Computed values

Fe2PtPd in Pmmm, orthorhombic
functional: MACE-MPA-0 (machine-learned potential)
average volume per atom: 14 Å³/atom

Na3ZnCl5 in I4/mcm, tetragonal
functional: PET-OMat-S (machine-learned potential)
average volume per atom: 24 Å³/atom

demicheleite-(Cl) (bismuth sulfide chloride) in Pnma, orthorhombic
functional: PBE+D3(BJ)
average volume per atom: 25 Å³/atom
lab value: volume = 25.79 Å³/atom (diffraction)

Al3NPAs in P3m1, trigonal
functional: PBEsol
average volume per atom: 18 Å³/atom

SnGe2 in C2/m, monoclinic, +3% (001) biaxial strain
functional: PBEsol
average volume per atom: 28 Å³/atom

In4P2AsSb in R3m
functional: r2SCAN
average volume per atom: 29 Å³/atom

rutile-type iridium dioxide
functional: PBE
average volume per atom: 11 Å³/atom
lab value: volume = 10.68 Å³/atom (diffraction)

Tl5VO5 in C2/m, monoclinic
functional: PBE+U
average volume per atom: 20 Å³/atom